| Crystal | Space group | System | Theory | Remark | Result | experimental value |
|---|---|---|---|---|---|---|
| Gd2S3-type Y2O3 | Pnma | at 2.5 GPa | HSE06 | - | calculated minimum direct energy gap 4.294 eV | Y2O3 (cubic, Ia-3) at ambient pressure: band gap = 5.6 eV |
| 4H-GeC | - | -1.5% uniaxial strain along [0001] | evGW@r2SCAN | - | calculated minimum direct energy gap 4.355 eV | - |
| ScMg2SbO6 | R3 | - | HSE06 | - | calculated minimum direct energy gap 5.805 eV | - |
| YAB (Al3YB4O12) | R32 | at 8 GPa | HSE12s | - | calculated minimum direct energy gap 7.945 eV | Al3YB4O12 (R32) at ambient pressure: optical gap = 7.5 eV (ultraviolet transmission cutoff) |
| C7H9NO2Se | P1 | -1.2% uniaxial strain along [001] | HSE06+D3 | - | calculated minimum direct energy gap 5.221 eV; total energy per atom referenced to zero strain 0.214 meV/atom; applied uniaxial stress (σ > 0 for tension) -0.627 GPa | - |
| MgIn2SiO6 | R-3 | on the lattice of MgY2SiO6 | TASK | - | calculated minimum direct energy gap 3.590 eV | - |
| Ba2Mg3Sb2O2 | I4/mmm | - | HSE06 | - | calculated minimum direct energy gap 1.614 eV | - |
| Al4InP4As | R3m | - | HSE12 | - | calculated minimum direct energy gap 3.127 eV | - |
| In3Os | P4_2/mnm | - | r2SCAN | - | calculated minimum direct energy gap 0.879 eV | - |
| Ba2ZrO2Se2 | I4/mmm | - | DD-RSH-CAM+SOC | - | calculated minimum direct energy gap 2.875 eV | - |
| MoNb2O8 | Cmm2 | at 5 GPa | GW (G0W0 from r2SCAN) | - | calculated minimum direct energy gap 2.909 eV | - |
| CsAs4N3O6 | P6/mmm | +3.6% shear strain between [1-100] and [11-20] | GAM | - | calculated minimum direct energy gap 2.719 eV | - |
| HfGeN2O | Cc | -0.5% biaxial strain in the (001) plane | LDA | - | calculated minimum direct energy gap 3.366 eV | - |
| CClN | Imm2 | - | LDA | - | calculated minimum direct energy gap 5.218 eV | - |
| C2H5N7O4 | P2_1/c | at 0.5 GPa | r2SCAN+D3(BJ) | - | calculated minimum direct energy gap 2.495 eV | - |
| GaCdZnLiSe4 | I-4 | +0.75% biaxial strain in the (110) plane | HSE06 | - | calculated minimum direct energy gap 2.478 eV; hole eff. mass (directional harmonic avg.) 0.431 m0; total energy per atom referenced to zero strain 0.712 meV/atom; direction-averaged in-plane stress σip (positive for tension) 0.611 GPa | - |
| TiNBr | R-3m | -0.75% biaxial strain in the (0001) plane | GW (G0W0 from HSE06) | - | calculated minimum direct energy gap 2.478 eV | - |
| Sn3Ge4Si3 | Imm2 | - | PBEsol | doubtful: the gap is so narrow that the bands may be crossed or inverted | calculated minimum direct energy gap 0.040 eV | - |
| TiCoO3 | R-3 | - | HSE06 | not the ground state | calculated minimum direct energy gap 3.511 eV; highest spin magnetic moment among all atomic sites 2.684 μB | ordered moment = 3.08 μB (ilmenite, for Co, 1.5 K, neutron powder diffraction) |
| C4H12I4N2 | P-1 | at 3 GPa | GW (G0W0 from r2SCAN) | - | calculated minimum direct energy gap 3.567 eV | - |
| Sc2Sb2Se3Te3 | Pm | at 4 GPa | HSE06 | - | calculated minimum direct energy gap 0.656 eV | - |
| SiO2 | P2_1 | +1.5% shear strain between [100] and [010] | HSE06 | - | calculated minimum direct energy gap 7.420 eV; hole eff. mass (directional harmonic avg.) 2.135 m0; total energy per atom referenced to zero strain 0.295 meV/atom; shear stress τ 0.378 GPa | unstrained SiO2 (P42/mnm): optical gap = 8.75 eV (single crystal, 290 K, optical absorption threshold) |
| HgSnSe | R3m | - | B1WC | - | calculated minimum direct energy gap 1.936 eV | - |
| C20H28Br2O4 | P2_1/c | at 2 GPa | rVV10 | - | calculated minimum direct energy gap 3.570 eV | - |
| Cu2UP2O10 | C2/m | +3% biaxial strain in the (010) plane | HSE03 | - | calculated minimum direct energy gap 3.489 eV; highest spin magnetic moment among all atomic sites 0.785 μB | - |
| Ta3YO9 | Pnma | - | HSE12 | - | calculated minimum direct energy gap 4.692 eV | - |
| LiCsTeBr4Cl2 | C2 | at 2 GPa | PBEsol | - | calculated minimum direct energy gap 2.497 eV | - |
| Zn6Hg2S6TeSe | Imm2 | - | mBJ | - | calculated minimum direct energy gap 1.756 eV | - |
| GeSiCSn | I2_12_12_1 | +2% uniaxial strain along [010], other dimensions held | HSEsol | - | calculated minimum direct energy gap 1.392 eV | - |
| TaY2N3O | Immm | on the lattice of La2TaN3O | HISS | - | calculated minimum direct energy gap 2.014 eV | - |
| metacinnabar (HgS) | - | +1.5% biaxial strain in the (001) plane | HSE06 | - | calculated minimum direct energy gap 0.326 eV | HgS (F-43m): optical gap = 0.54 eV (film, absorption edge from transmission and reflection) |
| Hg3SSe2 | P3m1 | - | HSE12 | - | calculated minimum direct energy gap 0.185 eV | - |